Calculated properties

GGA-PBE gives a (010)-oriented PdHfSi surface [Pnma, #62] (film 5.8 angstroms in thickness) a calculated band gap of 0.00 eV. PW91 predicts that NiCoWMn [Fmmm, #69] has a calculated band gap of 0.00 eV. DFT-LDA predicts that the (110) surface of β-brass (ZnCu) (film 8.4 angstroms in thickness) has a calculated band gap of 0.00 eV. As measured, bulk ZnCu (Pm-3m) has a band gap of 0 eV (metallic, no gap). GGA-PBE predicts that the (11-20) surface of wurtzite InN [P63mc] (5.4 Å film) has a calculated band gap of 0.36 eV. Measurements on bulk InN (P63mc) find a band gap of 0.68 eV (300 K, direct). r2SCAN meta-GGA predicts that TiWO5 [Pmm2] has a calculated band gap of 0.51 eV. GGA-PBEsol predicts that Ca2MgP2O8 [R-3m] has a calculated band gap of 4.86 eV. GGA-PBEsol predicts that AgLiSe [P21, #4] has a calculated band gap of 0.00 eV. r2SCAN meta-GGA predicts that a (100)-oriented InNi2La2 surface [P4/mbm, #127] (film 3.8 angstroms in thickness) has a calculated band gap of 0.00 eV. In experiments on bulk InNi2La2 (tetragonal Mo2FeB2 type, P4/mbm), the band gap is 0 eV (metallic, no gap).